Q: What does harmonic phonons (r2SCAN, with PBEsol's Born charges) give for CuLiF$_4$ (Cmmm)?
A: The lowest zone-centre optical mode frequency calculated with r2SCAN (negative if imaginary) is 68 cm⁻¹, the highest zone-centre mode frequency from r²SCAN, neglecting LO–TO splitting is 534 cm⁻¹, the lowest phonon frequency at cell-doubling wave vectors from r2SCAN (negative values denote imaginary modes) is 66 cm⁻¹, the frequency of the leading phonon instability in r²SCAN (negative, 0 if no mode is unstable) is 0 cm⁻¹, the maximum phonon frequency (r2SCAN) is 599 cm⁻¹ and the phonon DOS centroid (r2SCAN) is 313 cm⁻¹.

Q: What does r2SCAN+rVV10, harmonic give for Sn$_2$NaSb$_2$ (R$\bar{3}$m)?
A: The lowest zone-centre optical mode frequency calculated with r2SCAN (negative if imaginary) is 28 cm⁻¹, the highest zone-centre mode frequency from r²SCAN, neglecting LO–TO splitting is 153 cm⁻¹, the lowest phonon frequency at cell-doubling wave vectors from r2SCAN (negative values denote imaginary modes) is 15 cm⁻¹, the frequency of the leading phonon instability in r²SCAN (negative, 0 if no mode is unstable) is 0 cm⁻¹, the maximum phonon frequency (r2SCAN) is 163 cm⁻¹ and the phonon DOS centroid (r2SCAN) is 103 cm⁻¹.

Task: estimate the r2SCAN, harmonic result for ZnPd$_2$Ca$_2$ (Immm) (element: Zn).
Answer: lowest zone-centre optical mode frequency calculated with r2SCAN (negative if imaginary) 95 cm⁻¹, highest zone-centre mode frequency from r²SCAN, neglecting LO–TO splitting 209 cm⁻¹, lowest phonon frequency at cell-doubling wave vectors from r2SCAN (negative values denote imaginary modes) 55 cm⁻¹, frequency of the leading phonon instability in r²SCAN (negative, 0 if no mode is unstable) 0 cm⁻¹, maximum phonon frequency (r2SCAN) 225 cm⁻¹ and phonon DOS centroid (r2SCAN) 133 cm⁻¹

Q: What does r2SCAN, harmonic give for LaIn2Sn (P4/mmm)?
A: The lowest zone-centre optical mode frequency calculated with r2SCAN (negative if imaginary) is 37 cm⁻¹, the highest zone-centre mode frequency from r²SCAN, neglecting LO–TO splitting is 147 cm⁻¹, the lowest phonon frequency at cell-doubling wave vectors from r2SCAN (negative values denote imaginary modes) is 33 cm⁻¹, the frequency of the leading phonon instability in r²SCAN (negative, 0 if no mode is unstable) is 0 cm⁻¹, the maximum phonon frequency (r2SCAN) is 153 cm⁻¹ and the phonon DOS centroid (r2SCAN) is 89 cm⁻¹.

Task: estimate the r2SCAN, harmonic result for Pd2ZrIn (Fm-3m).
Answer: lowest zone-centre optical mode frequency calculated with r2SCAN (negative if imaginary) 72 cm⁻¹, highest zone-centre mode frequency from r²SCAN, neglecting LO–TO splitting 167 cm⁻¹, lowest phonon frequency at cell-doubling wave vectors from r2SCAN (negative values denote imaginary modes) 47 cm⁻¹, largest-magnitude imaginary phonon wavenumber from r2SCAN (written as a negative number, 0 if there is none) 0 cm⁻¹, maximum phonon frequency (r2SCAN) 187 cm⁻¹ and phonon DOS centroid (r2SCAN) 113 cm⁻¹

Task: estimate the r2SCAN, harmonic result for Be$_2$MgN$_2$ (P$\bar{3}$m1).
Answer: lowest zone-centre optical mode frequency calculated with r2SCAN (negative if imaginary) 329 cm⁻¹, highest zone-centre mode frequency from r²SCAN, neglecting LO–TO splitting 812 cm⁻¹, lowest phonon frequency at cell-doubling wave vectors from r2SCAN (negative values denote imaginary modes) 216 cm⁻¹, frequency of the leading phonon instability in r²SCAN (negative, 0 if no mode is unstable) 0 cm⁻¹, maximum phonon frequency (r2SCAN) 980 cm⁻¹ and phonon DOS centroid (r2SCAN) 562 cm⁻¹

Task: estimate the r2SCAN, harmonic result for TiO$_2$-II (Pbcn).
Answer: lowest zone-centre optical mode frequency calculated with r2SCAN (negative if imaginary) 147 cm⁻¹, highest zone-centre mode frequency from r²SCAN, neglecting LO–TO splitting 822 cm⁻¹, lowest phonon frequency at cell-doubling wave vectors from r2SCAN (negative values denote imaginary modes) 92 cm⁻¹, frequency of the leading phonon instability in r²SCAN (negative, 0 if no mode is unstable) 0 cm⁻¹, maximum phonon frequency (r2SCAN) 850 cm⁻¹ and phonon DOS centroid (r2SCAN) 393 cm⁻¹
In the lab, TiO2 (rutile, P42/mnm) shows a highest zone-centre phonon of 826 cm⁻¹ (Raman).

Task: estimate the r2SCAN+rVV10, harmonic result for PtRb$_2$P$_2$ (Cmcm) (element: Rb).
Answer: lowest zone-centre optical mode frequency calculated with r2SCAN (negative if imaginary) 40 cm⁻¹, highest zone-centre mode frequency from r²SCAN, neglecting LO–TO splitting 505 cm⁻¹, lowest phonon frequency at cell-doubling wave vectors from r2SCAN (negative values denote imaginary modes) 29 cm⁻¹, frequency of the leading phonon instability in r²SCAN (negative, 0 if no mode is unstable) 0 cm⁻¹, maximum phonon frequency (r2SCAN) 506 cm⁻¹ and phonon DOS centroid (r2SCAN) 149 cm⁻¹

Task: estimate the r2SCAN, harmonic result for Li2TiN2 (P-3m1).
Answer: lowest zone-centre optical mode frequency calculated with r2SCAN (negative if imaginary) 112 cm⁻¹, highest zone-centre mode frequency from r²SCAN, neglecting LO–TO splitting 699 cm⁻¹, lowest phonon frequency at cell-doubling wave vectors from r2SCAN (negative values denote imaginary modes) -142 cm⁻¹, frequency of the leading phonon instability in r²SCAN (negative, 0 if no mode is unstable) -142 cm⁻¹ and maximum phonon frequency (r2SCAN) 748 cm⁻¹

Q: What does r2SCAN+rVV10, harmonic give for ordered Ga$_{0.5}$Al$_{0.5}$Cl$_3$ (P312)?
A: The lowest zone-centre optical mode frequency calculated with r2SCAN (negative if imaginary) is 122 cm⁻¹, the highest zone-centre mode frequency from r²SCAN, neglecting LO–TO splitting is 397 cm⁻¹, the lowest phonon frequency at cell-doubling wave vectors from r2SCAN (negative values denote imaginary modes) is 20 cm⁻¹, the frequency of the leading phonon instability in r²SCAN (negative, 0 if no mode is unstable) is 0 cm⁻¹, the maximum phonon frequency (r2SCAN) is 433 cm⁻¹ and the phonon DOS centroid (r2SCAN) is 211 cm⁻¹.

Q: What does r2SCAN, harmonic give for BiTl$_2$Na (Fm$\bar{3}$m)?
A: The lowest zone-centre optical mode frequency calculated with r2SCAN (negative if imaginary) is 60 cm⁻¹, the highest zone-centre mode frequency from r²SCAN, neglecting LO–TO splitting is 103 cm⁻¹, the lowest phonon frequency at cell-doubling wave vectors from r2SCAN (negative values denote imaginary modes) is 16 cm⁻¹ and the maximum phonon frequency (r2SCAN) is 112 cm⁻¹.

Task: estimate the r2SCAN+rVV10, harmonic result for Mg$_2$BaSb$_2$ (P$\bar{3}$m1) (element: Sb).
Answer: lowest zone-centre optical mode frequency calculated with r2SCAN (negative if imaginary) 73 cm⁻¹, highest zone-centre mode frequency from r²SCAN, neglecting LO–TO splitting 246 cm⁻¹, lowest phonon frequency at cell-doubling wave vectors from r2SCAN (negative values denote imaginary modes) 43 cm⁻¹, frequency of the leading phonon instability in r²SCAN (negative, 0 if no mode is unstable) 0 cm⁻¹, maximum phonon frequency (r2SCAN) 269 cm⁻¹ and phonon DOS centroid (r2SCAN) 141 cm⁻¹

Task: estimate the harmonic phonons (r2SCAN, with PBEsol's Born charges) result for GdF$_3$ (P6$_3$/m).
Answer: lowest zone-centre optical mode frequency calculated with r2SCAN (negative if imaginary) 116 cm⁻¹, highest zone-centre mode frequency from r²SCAN, neglecting LO–TO splitting 460 cm⁻¹, lowest phonon frequency at cell-doubling wave vectors from r2SCAN (negative values denote imaginary modes) 36 cm⁻¹, frequency of the leading phonon instability in r²SCAN (negative, 0 if no mode is unstable) 0 cm⁻¹, maximum phonon frequency (r2SCAN) 462 cm⁻¹ and phonon DOS centroid (r2SCAN) 260 cm⁻¹

Q: What does r2SCAN, harmonic give for Tc$_4$LaGe$_2$ (Cmmm) (element: Ge)?
A: The lowest zone-centre optical mode frequency calculated with r2SCAN (negative if imaginary) is 102 cm⁻¹, the highest zone-centre mode frequency from r²SCAN, neglecting LO–TO splitting is 296 cm⁻¹, the lowest phonon frequency at cell-doubling wave vectors from r2SCAN (negative values denote imaginary modes) is 63 cm⁻¹, the frequency of the leading phonon instability in r²SCAN (negative, 0 if no mode is unstable) is 0 cm⁻¹, the maximum phonon frequency (r2SCAN) is 299 cm⁻¹ and the phonon DOS centroid (r2SCAN) is 180 cm⁻¹.

Q: What does r2SCAN, harmonic give for TcNb (Pm$\bar{3}$m)?
A: The lowest zone-centre optical mode frequency calculated with r2SCAN (negative if imaginary) is 201 cm⁻¹, the highest zone-centre mode frequency from r²SCAN, neglecting LO–TO splitting is 201 cm⁻¹, the lowest phonon frequency at cell-doubling wave vectors from r2SCAN (negative values denote imaginary modes) is 136 cm⁻¹, the frequency of the leading phonon instability in r²SCAN (negative, 0 if no mode is unstable) is 0 cm⁻¹, the maximum phonon frequency (r2SCAN) is 288 cm⁻¹ and the phonon DOS centroid (r2SCAN) is 195 cm⁻¹.